{"compound": "rhombohedral Ag1 Sc1 Te2", "space_group": "R3m, No. 160", "system": "(11-20) surface plane, 6.3 Å film", "method": "r²SCAN", "calculated minimum vertical band gap [eV]": 1.069}
{"compound": "tetragonal ordered In0.4Al0.6Sb", "space_group": "I-4m2, No. 119", "system": "(100) surface plane, 8.9 Å film", "method": "MGGAC", "calculated minimum vertical band gap [eV]": 1.725}
{"compound": "cubic Li1 Pb1 Rh1 Zr1", "space_group": "F-43m, No. 216", "system": "(110) surface plane, 9.2 Å film", "method": "r²SCAN+SOC", "remark": "doubtful: the gap is so narrow that the bands may be crossed or inverted", "calculated minimum vertical band gap [eV]": 0.121}
{"compound": "TeSe2", "space_group": "C2", "method": "r²SCAN+D3(BJ)+SOC", "calculated minimum vertical band gap [eV]": 0.775}
{"compound": "CdHgS2", "space_group": "P3m1", "system": "(11-20) surface, 10.4 Å film", "method": "HSE", "calculated minimum vertical band gap [eV]": 2.087}
{"compound": "tetragonal Bi1 Mg1 Rb1", "space_group": "P4/nmm, No. 129", "system": "(100) surface plane, 12.4 Å film", "method": "HSE", "calculated minimum vertical band gap [eV]": 0.824}
{"compound": "Hf3S5Te", "space_group": "P31m", "system": "sheet, 2 layers", "method": "HSE12", "calculated minimum vertical band gap [eV]": 2.373}
{"compound": "orthorhombic Al2 La1 O6 Sc1", "space_group": "Imm2, No. 44", "system": "(100) surface plane, 10.6 Å film", "method": "GGA-PBEsol", "remark": "doubtful: the cells may differ in a second way, such as a distortion that only some of them made, so their differences needn't come from the stated change", "calculated minimum vertical band gap [eV]": 3.528}
{"compound": "rhombohedral ordered Ca2NBr0.5I0.5", "space_group": "R-3m, No. 166", "system": "(11-20) surface plane, 3.7 Å film", "method": "HSE", "calculated minimum vertical band gap [eV]": 2.039}
{"compound": "SrAgP", "space_group": "P63/mmc", "system": "(11-20) surface, 8.7 Å film", "method": "HISS", "calculated minimum vertical band gap [eV]": 1.141}
{"compound": "NbO2I", "space_group": "Pnma", "system": "sheet, 1 layer", "method": "TASK", "calculated minimum vertical band gap [eV]": 1.596}
{"compound": "hexagonal ordered Cs0.5Rb0.5YSe2", "space_group": "P-6m2, No. 187", "method": "r²SCAN", "calculated minimum vertical band gap [eV]": 3.069}
{"compound": "KBr3", "space_group": "R-3m", "method": "HISS", "calculated minimum vertical band gap [eV]": 4.048}
{"compound": "monoclinic Ga2 In1 P3", "space_group": "C2/m, No. 12", "system": "(100) surface plane, 6.0 Å film", "method": "r²SCAN+D3(BJ)", "calculated minimum vertical band gap [eV]": 0.852}
{"compound": "monoclinic S9 Se1 Sn4 Ti1", "space_group": "Cm, No. 8", "method": "HSE06+D3(BJ)", "remark": "doubtful: differences from other cells or methods may come from unequal k-meshes, smearings or other settings", "calculated minimum vertical band gap [eV]": 1.442}
{"compound": "La2AsSb", "space_group": "P63/mmc", "system": "(11-20) surface, 8.8 Å film", "method": "HSE", "calculated minimum vertical band gap [eV]": 0.675}
{"compound": "Sn2Ge3Se2Te3", "space_group": "R3m", "system": "(11-20) surface, 6.3 Å film", "method": "HISS", "calculated minimum vertical band gap [eV]": 1.213}
{"compound": "Ca1 Sn2 Te3", "system": "(001)-oriented film, about 13 Å thick ({110} on the underlying cubic axes), with Se for the outermost Te", "method": "HISS", "calculated minimum vertical band gap [eV]": 1.252}
{"compound": "monoclinic Cu1 In1 S3 Sr1", "space_group": "P21/m, No. 11", "system": "(001) surface plane, 8.1 Å film", "method": "HISS", "calculated minimum vertical band gap [eV]": 1.901}
{"compound": "hexagonal stannous bromide", "space_group": "P63/m, No. 176", "method": "HSE12s", "calculated minimum vertical band gap [eV]": 3.266, "observed": "SnBr2 (Pnma): band gap 3.4 eV"}
{"compound": "CuAlSe2", "space_group": "R3m", "system": "(11-20) surface, 5.9 Å film", "method": "HSEsol", "calculated minimum vertical band gap [eV]": 0.921, "observed": "bulk CuAlSe2 (chalcopyrite, I-42d): band gap 2.65 eV (110 K)"}
{"compound": "cubic Al1 Cl6 Fr2 K1", "space_group": "Fm-3m, No. 225", "method": "N12-SX", "calculated minimum vertical band gap [eV]": 6.108}
{"compound": "orthorhombic N2 O1 Ta1 Y1", "space_group": "Pmc21, No. 26", "system": "(110) surface plane, 9.0 Å film", "method": "vdW-DF-C09", "calculated minimum vertical band gap [eV]": 1.765, "observed": "bulk N2 O1 Ta1 Y1 (alloy, Pnma): band gap 2.1 eV (diffuse reflectance)"}
{"compound": "orthorhombic antimony thiophosphate", "space_group": "C2221, No. 20", "system": "(110) surface plane, 10.9 Å film", "method": "SCAN", "remark": "doubtful: the cells may differ in a second way, such as a distortion that only some of them made, so their differences needn't come from the stated change", "calculated minimum vertical band gap [eV]": 2.366}
{"compound": "trigonal Al5 N6 Sc1", "space_group": "P31m, No. 157", "system": "(10-10) surface plane, 14.3 Å film", "method": "HISS", "calculated minimum vertical band gap [eV]": 5.076}
{"compound": "MgPSe3", "space_group": "R-3", "system": "sheet, 2 layers", "method": "HSE06+D3", "calculated minimum vertical band gap [eV]": 3.080, "m_h* (harmonic average over directions) [m_e]": 0.535}
{"compound": "tetragonal Ga2 S1 Si1", "space_group": "I-42d, No. 122", "system": "(110) surface plane, 11.7 Å film", "method": "HISS", "calculated minimum vertical band gap [eV]": 1.938}
{"compound": "GaO", "space_group": "Immm", "system": "(010) surface, 6.0 Å film", "method": "HISS", "calculated minimum vertical band gap [eV]": 3.825}
{"compound": "alpha-copper(I) tetrabromoaluminate", "method": "HSE", "calculated minimum vertical band gap [eV]": 4.037, "observed": "optical gap 4.39 eV (powder, diffuse reflectance onset)"}
{"compound": "trigonal Cu1 Sc1 Se2", "space_group": "P3m1, No. 156", "system": "(11-20) surface plane, 15.5 Å film", "method": "HISS", "calculated minimum vertical band gap [eV]": 2.355}
{"compound": "tetragonal Ba1 In2 Ir4 Sn4", "space_group": "I-42m, No. 121", "method": "r²SCAN+D3(BJ)", "calculated minimum vertical band gap [eV]": 0.413}
{"compound": "rhombohedral Be1 K4 P2", "space_group": "R-3m, No. 166", "system": "(11-20) surface plane, 13.8 Å film", "method": "HSEsol", "calculated minimum vertical band gap [eV]": 1.055}